Ga₃O₃N (R3̄m, No. 166), temperature: 300 / Boltzmann equation in PET-MAD, on a structure that the potential relaxed and DFT didn't / fractional contribution of the wave-like channel to κph at T = 300 K from the BTE using a machine-learning potential (MLP): 4.17 % / Γ_4ph/Γ_total of heat-carrying modes (300 K, BTE, ML potential): 11.9 % / Λ at κ_cum/κL = 0.5 (MLP-based phonon BTE, 300 K): 97.6 nm / a-axis lattice thermal conductivity at 300 K (BTE, machine-learned potential): 14.01 W/(m K) / b-axis lattice thermal conductivity at 300 K (machine-learned interatomic potential, phonon BTE): 14.01 W/(m K) / lattice contribution to the c-axis thermal conductivity at 300 K from Boltzmann transport theory with a machine learning potential (MLP): 16.81 W/(m K)
lithium scandium tetrafluoride (P2/c, No. 13), temperature: 300 / Boltzmann equation in PET-MAD, on a structure that the potential relaxed and DFT didn't / fractional contribution of the wave-like channel to κph at T = 300 K from the BTE using a machine-learning potential (MLP): 24.00 % / Γ_4ph/Γ_total of heat-carrying modes (300 K, BTE, ML potential): 10.0 % / Λ at κ_cum/κL = 0.5 (MLP-based phonon BTE, 300 K): 3.0 nm / a-axis lattice thermal conductivity at 300 K (BTE, machine-learned potential): 2.44 W/(m K) / b-axis lattice thermal conductivity at 300 K (machine-learned interatomic potential, phonon BTE): 2.39 W/(m K) / lattice contribution to the c-axis thermal conductivity at 300 K from Boltzmann transport theory with a machine learning potential (MLP): 2.76 W/(m K)
LiZnBeAlS₄ (I4̄, No. 82), temperature: 300 / Boltzmann equation in PET-MAD, on a structure that the potential relaxed and DFT didn't / fractional contribution of the wave-like channel to κph at T = 300 K from the BTE using a machine-learning potential (MLP): 0.46 % / Γ_4ph/Γ_total of heat-carrying modes (300 K, BTE, ML potential): 7.9 % / Λ at κ_cum/κL = 0.5 (MLP-based phonon BTE, 300 K): 218.1 nm / a-axis lattice thermal conductivity at 300 K (BTE, machine-learned potential): 18.25 W/(m K) / b-axis lattice thermal conductivity at 300 K (machine-learned interatomic potential, phonon BTE): 18.25 W/(m K) / lattice contribution to the c-axis thermal conductivity at 300 K from Boltzmann transport theory with a machine learning potential (MLP): 16.25 W/(m K)
HoIr₃O₆ (C2/m, No. 12), temperature: 300 / Boltzmann equation in PET-OMat, on a structure that the potential relaxed and DFT didn't / fractional contribution of the wave-like channel to κph at T = 300 K from the BTE using a machine-learning potential (MLP): 1.18 % / Γ_4ph/Γ_total of heat-carrying modes (300 K, BTE, ML potential): 6.5 % / Λ at κ_cum/κL = 0.5 (MLP-based phonon BTE, 300 K): 48.9 nm / a-axis lattice thermal conductivity at 300 K (BTE, machine-learned potential): 38.00 W/(m K) / b-axis lattice thermal conductivity at 300 K (machine-learned interatomic potential, phonon BTE): 29.26 W/(m K) / lattice contribution to the c-axis thermal conductivity at 300 K from Boltzmann transport theory with a machine learning potential (MLP): 10.18 W/(m K)
Be₂Si₅N₈ (P4̄2m, No. 111), temperature: 300 / Boltzmann equation in PET-MAD, on a structure that the potential relaxed and DFT didn't / fractional contribution of the wave-like channel to κph at T = 300 K from the BTE using a machine-learning potential (MLP): 0.18 % / Γ_4ph/Γ_total of heat-carrying modes (300 K, BTE, ML potential): 1.5 % / Λ at κ_cum/κL = 0.5 (MLP-based phonon BTE, 300 K): 188.6 nm / a-axis lattice thermal conductivity at 300 K (BTE, machine-learned potential): 163.50 W/(m K) / b-axis lattice thermal conductivity at 300 K (machine-learned interatomic potential, phonon BTE): 163.50 W/(m K) / lattice contribution to the c-axis thermal conductivity at 300 K from Boltzmann transport theory with a machine learning potential (MLP): 118.28 W/(m K)
ZnNiO₃ (R3̄, No. 148), temperature: 300 / Boltzmann equation in PET-MAD, on a structure that the potential relaxed and DFT didn't / fractional contribution of the wave-like channel to κph at T = 300 K from the BTE using a machine-learning potential (MLP): 2.68 % / Γ_4ph/Γ_total of heat-carrying modes (300 K, BTE, ML potential): 8.6 % / Λ at κ_cum/κL = 0.5 (MLP-based phonon BTE, 300 K): 41.8 nm / a-axis lattice thermal conductivity at 300 K (BTE, machine-learned potential): 11.82 W/(m K) / b-axis lattice thermal conductivity at 300 K (machine-learned interatomic potential, phonon BTE): 11.82 W/(m K) / lattice contribution to the c-axis thermal conductivity at 300 K from Boltzmann transport theory with a machine learning potential (MLP): 8.10 W/(m K)
Be₂Ge₃O₈ (C2/m, No. 12), temperature: 300 / Boltzmann equation in PET-MAD, on a structure that the potential relaxed and DFT didn't / fractional contribution of the wave-like channel to κph at T = 300 K from the BTE using a machine-learning potential (MLP): 1.00 % / Γ_4ph/Γ_total of heat-carrying modes (300 K, BTE, ML potential): 3.0 % / Λ at κ_cum/κL = 0.5 (MLP-based phonon BTE, 300 K): 89.8 nm / a-axis lattice thermal conductivity at 300 K (BTE, machine-learned potential): 22.48 W/(m K) / b-axis lattice thermal conductivity at 300 K (machine-learned interatomic potential, phonon BTE): 48.80 W/(m K) / lattice contribution to the c-axis thermal conductivity at 300 K from Boltzmann transport theory with a machine learning potential (MLP): 33.38 W/(m K)
La₄Zn₂As₂O₄Te (I4/mmm, No. 139), temperature: 300 / Boltzmann equation in PET-MAD, on a structure that the potential relaxed and DFT didn't / fractional contribution of the wave-like channel to κph at T = 300 K from the BTE using a machine-learning potential (MLP): 2.90 % / Γ_4ph/Γ_total of heat-carrying modes (300 K, BTE, ML potential): 9.0 % / Λ at κ_cum/κL = 0.5 (MLP-based phonon BTE, 300 K): 23.0 nm / a-axis lattice thermal conductivity at 300 K (BTE, machine-learned potential): 8.54 W/(m K) / b-axis lattice thermal conductivity at 300 K (machine-learned interatomic potential, phonon BTE): 8.54 W/(m K) / lattice contribution to the c-axis thermal conductivity at 300 K from Boltzmann transport theory with a machine learning potential (MLP): 2.60 W/(m K)
KLuMg6S8 (P-3m1), temperature: 300 / Boltzmann equation in PET-MAD, on a structure that the potential relaxed and DFT didn't / fractional contribution of the wave-like channel to κph at T = 300 K from the BTE using a machine-learning potential (MLP): 2.00 % / Γ_4ph/Γ_total of heat-carrying modes (300 K, BTE, ML potential): 10.0 % / Λ at κ_cum/κL = 0.5 (MLP-based phonon BTE, 300 K): 30.9 nm / a-axis lattice thermal conductivity at 300 K (BTE, machine-learned potential): 13.38 W/(m K) / b-axis lattice thermal conductivity at 300 K (machine-learned interatomic potential, phonon BTE): 13.38 W/(m K) / lattice contribution to the c-axis thermal conductivity at 300 K from Boltzmann transport theory with a machine learning potential (MLP): 2.80 W/(m K)
Sc₂Al₄WO₁₂ (R3̄, No. 148), temperature: 300 / Boltzmann equation in PET-MAD, on a structure that the potential relaxed and DFT didn't / fractional contribution of the wave-like channel to κph at T = 300 K from the BTE using a machine-learning potential (MLP): 6.58 % / Γ_4ph/Γ_total of heat-carrying modes (300 K, BTE, ML potential): 2.0 % / Λ at κ_cum/κL = 0.5 (MLP-based phonon BTE, 300 K): 57.3 nm / a-axis lattice thermal conductivity at 300 K (BTE, machine-learned potential): 10.31 W/(m K) / b-axis lattice thermal conductivity at 300 K (machine-learned interatomic potential, phonon BTE): 10.31 W/(m K) / lattice contribution to the c-axis thermal conductivity at 300 K from Boltzmann transport theory with a machine learning potential (MLP): 9.83 W/(m K)
beryllium sulfate (I4̄, No. 82), temperature: 300 / Boltzmann equation in PET-MAD, on a structure that the potential relaxed and DFT didn't / fractional contribution of the wave-like channel to κph at T = 300 K from the BTE using a machine-learning potential (MLP): 0.98 % / Γ_4ph/Γ_total of heat-carrying modes (300 K, BTE, ML potential): 25.0 % / Λ at κ_cum/κL = 0.5 (MLP-based phonon BTE, 300 K): 21.6 nm / a-axis lattice thermal conductivity at 300 K (BTE, machine-learned potential): 15.52 W/(m K) / b-axis lattice thermal conductivity at 300 K (machine-learned interatomic potential, phonon BTE): 15.52 W/(m K) / lattice contribution to the c-axis thermal conductivity at 300 K from Boltzmann transport theory with a machine learning potential (MLP): 13.28 W/(m K)
cadmium diphosphide (I4₁22, No. 98), temperature: 300 / Boltzmann equation in PET-MAD, on a structure that the potential relaxed and DFT didn't / fractional contribution of the wave-like channel to κph at T = 300 K from the BTE using a machine-learning potential (MLP): 1.52 % / Γ_4ph/Γ_total of heat-carrying modes (300 K, BTE, ML potential): 8.1 % / Λ at κ_cum/κL = 0.5 (MLP-based phonon BTE, 300 K): 80.1 nm / a-axis lattice thermal conductivity at 300 K (BTE, machine-learned potential): 3.98 W/(m K) / b-axis lattice thermal conductivity at 300 K (machine-learned interatomic potential, phonon BTE): 3.98 W/(m K) / lattice contribution to the c-axis thermal conductivity at 300 K from Boltzmann transport theory with a machine learning potential (MLP): 6.52 W/(m K); vs experiment: CdP2 (P43212): thermal conductivity = 15 W/(m K) (single crystal, 300 K)
Sr2ZnAs2 (Pnma), temperature: 300 / Boltzmann equation in PET-MAD, on a structure that the potential relaxed and DFT didn't / fractional contribution of the wave-like channel to κph at T = 300 K from the BTE using a machine-learning potential (MLP): 11.01 % / Γ_4ph/Γ_total of heat-carrying modes (300 K, BTE, ML potential): 9.4 % / Λ at κ_cum/κL = 0.5 (MLP-based phonon BTE, 300 K): 15.9 nm / a-axis lattice thermal conductivity at 300 K (BTE, machine-learned potential): 1.70 W/(m K) / b-axis lattice thermal conductivity at 300 K (machine-learned interatomic potential, phonon BTE): 1.53 W/(m K) / lattice contribution to the c-axis thermal conductivity at 300 K from Boltzmann transport theory with a machine learning potential (MLP): 1.49 W/(m K)
MgCrVF₆ (Pmn2₁, No. 31), temperature: 300 / Boltzmann equation in PET-OMat, on a structure that the potential relaxed and DFT didn't / fractional contribution of the wave-like channel to κph at T = 300 K from the BTE using a machine-learning potential (MLP): 11.91 % / Γ_4ph/Γ_total of heat-carrying modes (300 K, BTE, ML potential): 10.9 % / Λ at κ_cum/κL = 0.5 (MLP-based phonon BTE, 300 K): 9.6 nm / a-axis lattice thermal conductivity at 300 K (BTE, machine-learned potential): 9.26 W/(m K) / b-axis lattice thermal conductivity at 300 K (machine-learned interatomic potential, phonon BTE): 2.48 W/(m K) / lattice contribution to the c-axis thermal conductivity at 300 K from Boltzmann transport theory with a machine learning potential (MLP): 3.97 W/(m K)
copper aluminum oxide (R3̄m, No. 166), temperature: 300 / Boltzmann equation in PET-MAD, on a structure that the potential relaxed and DFT didn't / fractional contribution of the wave-like channel to κph at T = 300 K from the BTE using a machine-learning potential (MLP): 0.30 % / Γ_4ph/Γ_total of heat-carrying modes (300 K, BTE, ML potential): 9.4 % / Λ at κ_cum/κL = 0.5 (MLP-based phonon BTE, 300 K): 85.5 nm / a-axis lattice thermal conductivity at 300 K (BTE, machine-learned potential): 51.00 W/(m K) / b-axis lattice thermal conductivity at 300 K (machine-learned interatomic potential, phonon BTE): 51.00 W/(m K) / lattice contribution to the c-axis thermal conductivity at 300 K from Boltzmann transport theory with a machine learning potential (MLP): 77.26 W/(m K); vs experiment: thermal conductivity = 3.5 W/(m K) (delafossite, 298 K, bulk material)
AgCuAuTaTe₄ (P3m1, No. 156), temperature: 300 / Boltzmann equation in PET-MAD, on a structure that the potential relaxed and DFT didn't / fractional contribution of the wave-like channel to κph at T = 300 K from the BTE using a machine-learning potential (MLP): 6.79 % / Γ_4ph/Γ_total of heat-carrying modes (300 K, BTE, ML potential): 21.4 % / Λ at κ_cum/κL = 0.5 (MLP-based phonon BTE, 300 K): 86.7 nm / a-axis lattice thermal conductivity at 300 K (BTE, machine-learned potential): 1.10 W/(m K) / b-axis lattice thermal conductivity at 300 K (machine-learned interatomic potential, phonon BTE): 1.10 W/(m K) / lattice contribution to the c-axis thermal conductivity at 300 K from Boltzmann transport theory with a machine learning potential (MLP): 1.14 W/(m K)
TlBaLaSc2S6 (Cc), temperature: 300 / Boltzmann equation in PET-MAD, on a structure that the potential relaxed and DFT didn't / fractional contribution of the wave-like channel to κph at T = 300 K from the BTE using a machine-learning potential (MLP): 53.31 % / Γ_4ph/Γ_total of heat-carrying modes (300 K, BTE, ML potential): 12.6 % / Λ at κ_cum/κL = 0.5 (MLP-based phonon BTE, 300 K): 4.7 nm / a-axis lattice thermal conductivity at 300 K (BTE, machine-learned potential): 0.69 W/(m K) / b-axis lattice thermal conductivity at 300 K (machine-learned interatomic potential, phonon BTE): 0.40 W/(m K) / lattice contribution to the c-axis thermal conductivity at 300 K from Boltzmann transport theory with a machine learning potential (MLP): 0.67 W/(m K)
La₂Se₃O₁₀ (C2/c, No. 15), temperature: 300 / Boltzmann equation in PET-MAD, on a structure that the potential relaxed and DFT didn't / fractional contribution of the wave-like channel to κph at T = 300 K from the BTE using a machine-learning potential (MLP): 39.03 % / Γ_4ph/Γ_total of heat-carrying modes (300 K, BTE, ML potential): 24.2 % / Λ at κ_cum/κL = 0.5 (MLP-based phonon BTE, 300 K): 3.5 nm / a-axis lattice thermal conductivity at 300 K (BTE, machine-learned potential): 0.69 W/(m K) / b-axis lattice thermal conductivity at 300 K (machine-learned interatomic potential, phonon BTE): 1.04 W/(m K) / lattice contribution to the c-axis thermal conductivity at 300 K from Boltzmann transport theory with a machine learning potential (MLP): 0.82 W/(m K)
ReAlSi (P4/nmm, No. 129), temperature: 300, grain: 20 / Boltzmann equation in PET-MAD, on a structure that the potential relaxed and DFT didn't / fractional contribution of the wave-like channel to κph at T = 300 K from the BTE using a machine-learning potential (MLP): 0.66 % / Γ_4ph/Γ_total of heat-carrying modes (300 K, BTE, ML potential): 2.2 % / Λ at κ_cum/κL = 0.5 (MLP-based phonon BTE, 300 K): 57.1 nm / a-axis lattice thermal conductivity at 300 K (BTE, machine-learned potential): 23.10 W/(m K) / b-axis lattice thermal conductivity at 300 K (machine-learned interatomic potential, phonon BTE): 23.10 W/(m K) / lattice contribution to the c-axis thermal conductivity at 300 K from Boltzmann transport theory with a machine learning potential (MLP): 14.23 W/(m K)
VBO₄ (I4̄, No. 82), temperature: 300 / Boltzmann equation in PET-MAD, on a structure that the potential relaxed and DFT didn't / fractional contribution of the wave-like channel to κph at T = 300 K from the BTE using a machine-learning potential (MLP): 4.81 % / Γ_4ph/Γ_total of heat-carrying modes (300 K, BTE, ML potential): 28.2 % / Λ at κ_cum/κL = 0.5 (MLP-based phonon BTE, 300 K): 10.4 nm / a-axis lattice thermal conductivity at 300 K (BTE, machine-learned potential): 9.03 W/(m K) / b-axis lattice thermal conductivity at 300 K (machine-learned interatomic potential, phonon BTE): 9.03 W/(m K) / lattice contribution to the c-axis thermal conductivity at 300 K from Boltzmann transport theory with a machine learning potential (MLP): 6.29 W/(m K)
ZnGa₄ON₄ (I4̄, No. 82), temperature: 300 / Boltzmann equation in PET-MAD, on a structure that the potential relaxed and DFT didn't / fractional contribution of the wave-like channel to κph at T = 300 K from the BTE using a machine-learning potential (MLP): 0.44 % / Γ_4ph/Γ_total of heat-carrying modes (300 K, BTE, ML potential): 4.6 % / Λ at κ_cum/κL = 0.5 (MLP-based phonon BTE, 300 K): 259.2 nm / a-axis lattice thermal conductivity at 300 K (BTE, machine-learned potential): 49.51 W/(m K) / b-axis lattice thermal conductivity at 300 K (machine-learned interatomic potential, phonon BTE): 49.51 W/(m K) / lattice contribution to the c-axis thermal conductivity at 300 K from Boltzmann transport theory with a machine learning potential (MLP): 46.09 W/(m K)
TiGe₂O₆ (P3̄1m, No. 162), temperature: 300 / Boltzmann equation in PET-MAD, on a structure that the potential relaxed and DFT didn't / fractional contribution of the wave-like channel to κph at T = 300 K from the BTE using a machine-learning potential (MLP): 5.08 % / Γ_4ph/Γ_total of heat-carrying modes (300 K, BTE, ML potential): 3.5 % / Λ at κ_cum/κL = 0.5 (MLP-based phonon BTE, 300 K): 21.6 nm / a-axis lattice thermal conductivity at 300 K (BTE, machine-learned potential): 11.87 W/(m K) / b-axis lattice thermal conductivity at 300 K (machine-learned interatomic potential, phonon BTE): 11.87 W/(m K) / lattice contribution to the c-axis thermal conductivity at 300 K from Boltzmann transport theory with a machine learning potential (MLP): 11.39 W/(m K)
CuBe₆AlSe₈ (P4̄2m, No. 111), temperature: 300 / Boltzmann equation in PET-MAD, on a structure that the potential relaxed and DFT didn't / fractional contribution of the wave-like channel to κph at T = 300 K from the BTE using a machine-learning potential (MLP): 1.44 % / Γ_4ph/Γ_total of heat-carrying modes (300 K, BTE, ML potential): 8.9 % / Λ at κ_cum/κL = 0.5 (MLP-based phonon BTE, 300 K): 152.7 nm / a-axis lattice thermal conductivity at 300 K (BTE, machine-learned potential): 17.45 W/(m K) / b-axis lattice thermal conductivity at 300 K (machine-learned interatomic potential, phonon BTE): 17.45 W/(m K) / lattice contribution to the c-axis thermal conductivity at 300 K from Boltzmann transport theory with a machine learning potential (MLP): 13.32 W/(m K)
ZnInPSe (R3m, No. 160), temperature: 300 / Boltzmann equation in PET-MAD, on a structure that the potential relaxed and DFT didn't / fractional contribution of the wave-like channel to κph at T = 300 K from the BTE using a machine-learning potential (MLP): 0.46 % / Γ_4ph/Γ_total of heat-carrying modes (300 K, BTE, ML potential): 18.0 % / Λ at κ_cum/κL = 0.5 (MLP-based phonon BTE, 300 K): 117.4 nm / a-axis lattice thermal conductivity at 300 K (BTE, machine-learned potential): 15.87 W/(m K) / b-axis lattice thermal conductivity at 300 K (machine-learned interatomic potential, phonon BTE): 15.87 W/(m K) / lattice contribution to the c-axis thermal conductivity at 300 K from Boltzmann transport theory with a machine learning potential (MLP): 13.85 W/(m K)
MgGeTeO6 (P42nm), temperature: 300 / Boltzmann equation in PET-MAD, on a structure that the potential relaxed and DFT didn't / fractional contribution of the wave-like channel to κph at T = 300 K from the BTE using a machine-learning potential (MLP): 1.34 % / Γ_4ph/Γ_total of heat-carrying modes (300 K, BTE, ML potential): 2.5 % / Λ at κ_cum/κL = 0.5 (MLP-based phonon BTE, 300 K): 90.6 nm / a-axis lattice thermal conductivity at 300 K (BTE, machine-learned potential): 22.22 W/(m K) / b-axis lattice thermal conductivity at 300 K (machine-learned interatomic potential, phonon BTE): 22.22 W/(m K) / lattice contribution to the c-axis thermal conductivity at 300 K from Boltzmann transport theory with a machine learning potential (MLP): 26.37 W/(m K)
CdGa2GeN4 (Pmn21), temperature: 300 / Boltzmann equation in PET-MAD, on a structure that the potential relaxed and DFT didn't / fractional contribution of the wave-like channel to κph at T = 300 K from the BTE using a machine-learning potential (MLP): 0.31 % / Γ_4ph/Γ_total of heat-carrying modes (300 K, BTE, ML potential): 2.8 % / Λ at κ_cum/κL = 0.5 (MLP-based phonon BTE, 300 K): 390.9 nm / a-axis lattice thermal conductivity at 300 K (BTE, machine-learned potential): 41.91 W/(m K) / b-axis lattice thermal conductivity at 300 K (machine-learned interatomic potential, phonon BTE): 39.84 W/(m K) / lattice contribution to the c-axis thermal conductivity at 300 K from Boltzmann transport theory with a machine learning potential (MLP): 46.89 W/(m K)
AlNb3O6 (P6322), temperature: 300 / Boltzmann equation in PET-MAD, on a structure that the potential relaxed and DFT didn't / fractional contribution of the wave-like channel to κph at T = 300 K from the BTE using a machine-learning potential (MLP): 1.73 % / Γ_4ph/Γ_total of heat-carrying modes (300 K, BTE, ML potential): 1.6 % / Λ at κ_cum/κL = 0.5 (MLP-based phonon BTE, 300 K): 48.5 nm / a-axis lattice thermal conductivity at 300 K (BTE, machine-learned potential): 27.05 W/(m K) / b-axis lattice thermal conductivity at 300 K (machine-learned interatomic potential, phonon BTE): 27.05 W/(m K) / lattice contribution to the c-axis thermal conductivity at 300 K from Boltzmann transport theory with a machine learning potential (MLP): 12.58 W/(m K)
Mg₄VO₅ (I4/mmm, No. 139), temperature: 300 / Boltzmann equation in PET-OMat, on a structure that the potential relaxed and DFT didn't / fractional contribution of the wave-like channel to κph at T = 300 K from the BTE using a machine-learning potential (MLP): 2.79 % / Γ_4ph/Γ_total of heat-carrying modes (300 K, BTE, ML potential): 10.4 % / Λ at κ_cum/κL = 0.5 (MLP-based phonon BTE, 300 K): 28.3 nm / a-axis lattice thermal conductivity at 300 K (BTE, machine-learned potential): 24.41 W/(m K) / b-axis lattice thermal conductivity at 300 K (machine-learned interatomic potential, phonon BTE): 24.41 W/(m K) / lattice contribution to the c-axis thermal conductivity at 300 K from Boltzmann transport theory with a machine learning potential (MLP): 16.63 W/(m K)
MnPtO4 (P2/m), temperature: 300 / Boltzmann equation in PET-OMat, on a structure that the potential relaxed and DFT didn't / fractional contribution of the wave-like channel to κph at T = 300 K from the BTE using a machine-learning potential (MLP): 2.13 % / Γ_4ph/Γ_total of heat-carrying modes (300 K, BTE, ML potential): 15.8 % / Λ at κ_cum/κL = 0.5 (MLP-based phonon BTE, 300 K): 22.3 nm / a-axis lattice thermal conductivity at 300 K (BTE, machine-learned potential): 7.96 W/(m K) / b-axis lattice thermal conductivity at 300 K (machine-learned interatomic potential, phonon BTE): 21.69 W/(m K) / lattice contribution to the c-axis thermal conductivity at 300 K from Boltzmann transport theory with a machine learning potential (MLP): 6.84 W/(m K)
ordered CdSb₀.₅P₁.₅ (P4₁, No. 76), temperature: 300 / Boltzmann equation in PET-MAD, on a structure that the potential relaxed and DFT didn't / fractional contribution of the wave-like channel to κph at T = 300 K from the BTE using a machine-learning potential (MLP): 2.82 % / Γ_4ph/Γ_total of heat-carrying modes (300 K, BTE, ML potential): 9.7 % / Λ at κ_cum/κL = 0.5 (MLP-based phonon BTE, 300 K): 99.4 nm / a-axis lattice thermal conductivity at 300 K (BTE, machine-learned potential): 2.56 W/(m K) / b-axis lattice thermal conductivity at 300 K (machine-learned interatomic potential, phonon BTE): 2.56 W/(m K) / lattice contribution to the c-axis thermal conductivity at 300 K from Boltzmann transport theory with a machine learning potential (MLP): 2.52 W/(m K)
Sn₃As₂P₂ (F4̄3m, No. 216), temperature: 300 / Boltzmann equation in PET-MAD, on a structure that the potential relaxed and DFT didn't / fractional contribution of the wave-like channel to κph at T = 300 K from the BTE using a machine-learning potential (MLP): 3.00 % / Γ_4ph/Γ_total of heat-carrying modes (300 K, BTE, ML potential): 11.0 % / Λ at κ_cum/κL = 0.5 (MLP-based phonon BTE, 300 K): 122.7 nm / a-axis lattice thermal conductivity at 300 K (BTE, machine-learned potential): 10.06 W/(m K) / b-axis lattice thermal conductivity at 300 K (machine-learned interatomic potential, phonon BTE): 10.06 W/(m K) / lattice contribution to the c-axis thermal conductivity at 300 K from Boltzmann transport theory with a machine learning potential (MLP): 10.06 W/(m K)
IrSbTe (P2₁3, No. 198), temperature: 300, grain: 50 / Boltzmann equation in PET-MAD, on a structure that the potential relaxed and DFT didn't / fractional contribution of the wave-like channel to κph at T = 300 K from the BTE using a machine-learning potential (MLP): 0.45 % / Γ_4ph/Γ_total of heat-carrying modes (300 K, BTE, ML potential): 4.0 % / Λ at κ_cum/κL = 0.5 (MLP-based phonon BTE, 300 K): 79.9 nm / a-axis lattice thermal conductivity at 300 K (BTE, machine-learned potential): 17.04 W/(m K) / b-axis lattice thermal conductivity at 300 K (machine-learned interatomic potential, phonon BTE): 17.04 W/(m K) / lattice contribution to the c-axis thermal conductivity at 300 K from Boltzmann transport theory with a machine learning potential (MLP): 17.04 W/(m K)